First-principles data

formula; symmetry; measured; functional; remark; result
AuMg4Sc5; P4/mmm; -; r2SCAN; -; "bare conduction-electron plasma energy Ep 3.54 eV; smallest principal Drude plasma energy ħω_p 3.12 eV; first (lowest) plasmon energy 11.99 eV; plasmonic quality factor −ε1/ε2 at 633 nm 0.20; total solar absorptance of an opaque surface 43 %; VLT (10 nm film) 31 %"
Zn5AuPt4; P4/mmm; -; r2SCAN; -; "Im ε_inter at ħω = 3 eV 10; Im ε_inter at ħω = 5 eV 6.4"
TlNaGeO4; Pnma; -; r2SCAN; -; "germanium 4p occupation number per atom 1.0; VBM-referenced center of mass of the occupied Ge 4p partial DOS -3.29 eV; oxygen 2p occupation number per atom 5.0; VBM-referenced center of mass of the occupied O 2p partial DOS -1.86 eV"
Ga3AgCa2; Fmmm; -; r2SCAN; -; "CIE 1976 lightness 80; redness (a*) 1; CIELAB yellow-blue coordinate b* 11; chroma C* 11"
Zn8ScY3; R3m; -; r2SCAN; -; "abs. cross section per particle volume (small sphere in water, 400–700 nm) 24 μm²/μm³; abs. cross section per particle volume (small sphere in water, 700–1350 nm) 4.2 μm²/μm³"
Pt4RuSc5; P4/mmm; -; r2SCAN; -; Fermi-level density of states 0.46 per eV per atom
NH4FeCl3; P1; -; HSE06; -; maximum magnitude of the atomic-sphere moment μ(Fe) 3.61 μ_B
PtPdIr; C2/m; -; r2SCAN; -; ρλ figure of merit along the worst transport axis 10.4 ×10⁻¹⁶ Ω m²
Ag3Pt7; Amm2; -; r2SCAN; -; "CIE 1976 lightness 87; redness (a*) 0.00; CIELAB yellow-blue coordinate b* 5; chroma C* 5"
Y8SbAs3Te4; R-3m; -; r²SCAN+rVV10; metallic, and in good metals electrons carry most of the heat; "B/G 1.60; speed of sound (longitudinal) 4.70 km s⁻¹; transverse sound velocity 2.74 km s⁻¹; vm 3.04 km s⁻¹; T_Debye 301 K; minimum lattice thermal conductivity 0.62 W m-1 K-1"
Sr8P5H; I-4; -; HSE06; -; "calculated lowest direct bandgap 2.39 eV; calculated Eg (with SOC) 2.17 eV"
Zr3HfGe2; Fmm2; -; r2SCAN; -; ⟨ε2^inter⟩ (800–2500 nm) 27
BaS2C2N2; C2/c; -; r2SCAN; -; "rate of change of the band gap with pressure -9.7 meV/GPa; calculated volume deformation potential of the band gap aV 0.16 eV; calculated direct-gap volume deformation potential aV 0.43 eV; B 16.8 GPa"
Rb3Ba2RuO6; C2/m; -; r²SCAN shifted to the HSE06 gap; -; "threshold energy for direct absorption of 1 per micrometer 3.00 eV; calculated absorption edge offset above Eg 0.09 eV; threshold energy for direct absorption of 10 per micrometer 3.07 eV; α_dir(589 nm) 0.00 per μm; ideal solar cell efficiency for a 0.5 μm thick absorber with direct absorption only 3.3 %"
Mn2Rh2O7; Fd-3m; -; r²SCAN+U; -; "Im ε_inter at ħω = 0.5 eV 36; Im ε_inter at ħω = 0.75 eV 24; Im ε_inter at ħω = 1 eV 16; Im ε_inter at ħω = 1.25 eV 10; Im ε_inter at ħω = 1.5 eV 9.2; Im ε_inter at ħω = 2 eV 4.8"
ReFeMn2O6; P21/c; ordered moment = 4.86 μB (for Fe, 1.5 K, neutron powder diffraction); r²SCAN+U; -; "largest on-site spin moment (sphere-integrated) 4.14 μ_B; mean spin splitting ⟨ΔEs⟩ of the filled bands (topmost 1 eV) 0.072 eV; splitting between spin-up and spin-down bands averaged over the bottom 1 eV of empty states 0.045 eV; stabilization energy of the best altermagnetic state over the best competing magnetic state 2.8 meV per magnetic atom"
C13H15F5OZn; P-1; -; r²SCAN+SOC; -; "valence-band spin splitting 0.00 meV; valence-band linear Rashba/Dresselhaus spin-splitting coefficient 0.00 eV Å; CB spin splitting 0.00 meV; spin-splitting strength α in the conduction band 0.00 eV Å"
C21H14N2O3; P-1; -; r²SCAN+rVV10; -; "minimum carbon–hydrogen bond distance d_min 1.08 Å; minimum carbon–oxygen bond distance d_min 1.22 Å; minimum carbon–nitrogen bond distance d_min 1.29 Å; shortest C–C bond length 1.38 Å"
Ru3Cu2O8; C2/m; -; r2SCAN; -; "B/G 2.51; speed of sound (longitudinal) 5.99 km s⁻¹; transverse sound velocity 3.06 km s⁻¹; vm 3.42 km s⁻¹; T_Debye 461 K; minimum lattice thermal conductivity 1.4 W m-1 K-1"
L12 Ir3Sc; Pm-3m; -; r2SCAN; -; "abs. cross section per particle volume (small sphere in water, 400–700 nm) 14 μm²/μm³; abs. cross section per particle volume (small sphere in water, 700–1350 nm) 2.8 μm²/μm³"
RuCo3Y2; P63/mmc; -; r2SCAN; -; "Im ε_inter at ħω = 3 eV 18; Im ε_inter at ħω = 5 eV 6.8"
In5MgSe8; F-43m; -; r²SCAN+rVV10; -; "minimum magnesium–selenium bond distance d_min 2.59 Å; minimum indium–selenium bond distance d_min 2.64 Å"
TlAuUS3; Cmcm; -; r²SCAN+rVV10; -; "average Bader volume of Tl 28.2 Å³; average Bader volume of Au 22.8 Å³; average Bader volume of U 19.4 Å³; average Bader volume of S 26.1 Å³"
Cu4Ca3Sb4; P-3m1; -; r2SCAN; -; mean atomic volume 23.3 Å^3/atom
Sr2SmCu2NbO8; I4/mcm; -; r²SCAN shifted to the HSE06 gap; 4f levels left out; "threshold energy for direct absorption of 1 per micrometer 3.23 eV; calculated absorption edge offset above Eg 0.65 eV; threshold energy for direct absorption of 10 per micrometer 3.33 eV; α_dir(589 nm) 0.00 per μm; ideal solar cell efficiency for a 0.5 μm thick absorber with direct absorption only 2.0 %"
Sn2CuPdY; I-4m2; -; r2SCAN; -; "minimum copper–tin bond distance d_min 2.60 Å; minimum palladium–tin bond distance d_min 2.60 Å; minimum yttrium–tin bond distance d_min 3.37 Å"
Ru2Tm3Ge3; Cmcm; -; r2SCAN; -; "germanium 4p occupation number per atom 2.9; normalized first moment of the occupied Ge 4p projected density of states about EF -3.08 eV"
Tl2Ge3Br8; C2/m; -; r²SCAN+rVV10; -; me* 0.62 m_e
Bi3B5O12; Pnma; -; r²SCAN+rVV10; -; "electron effective mass along b 0.61 m_e; electron effective mass along the a axis 1.1 m_e"
YbIn; Pm-3m; -; r2SCAN; -; K0 47 GPa
SnInAg; Cm; -; r2SCAN; -; "average Bader charge of Ag -0.41 e; average Bader charge of In 0.30 e; average Bader charge of Sn 0.11 e"
Cu2PS4; I-42m; -; r2SCAN; -; "minimum phosphorus–sulfur bond distance d_min 2.06 Å; minimum copper–sulfur bond distance d_min 2.28 Å"